DFT results

When YNbO4 in P2/c is calculated with CAM-B3LYP, the calculated lowest direct bandgap is 8.567 eV. In experiments on YNbO4 (monoclinic fergusonite, C2/c), the band gap is 4.56 eV (powder, 300 K, diffuse reflectance). We ran r2SCAN meta-GGA on SSe3Zn4 in P-43m (external pressure of 4 GPa) and found that its length of lattice vector a is 5.499 Å, its crystallographic density D_x is 5.299 g/cm³, its avg. NN distance r_NN is 2.348 Å, its shortest S nearest-neighbour distance is 2.315 Å, its longest S–X distance (X = first-shell neighbor) is 2.315 Å and its ΔV/V is -5.126 %. When AsGa4P2Sb in P3m1 is calculated with r2SCAN meta-GGA (remark: without LO-TO splitting), the top zone-centre optical mode is 367 cm⁻¹. When CaCoCu2 in R3m is calculated with DFT (PBEsol) (remark: without LO-TO splitting), the top zone-centre optical mode is 279 cm⁻¹. We ran HSE06 hybrid DFT on La2Pt2O3N in Fmmm and found that its calculated band gap is 0.0 eV. We ran PBE0+SOC on Sc2Se3 (scandium(III) selenide) in Pnma and found that its calculated band gap is 1.5 eV. As measured, Sc2Se3 (Fddd) has a band gap of 2.13 eV. When AlZrZn2 in Amm2 is calculated with r2SCAN meta-GGA, the formation enthalpy is -0.2 eV atom⁻¹. We ran PET-MAD-S 1.6 (machine-learned potential) on YTlSSe in P-6m2 (-3.6% uniaxial strain along [0001], other dimensions held) (remark: without LO-TO splitting) and found that its top zone-centre optical mode is 281 cm⁻¹.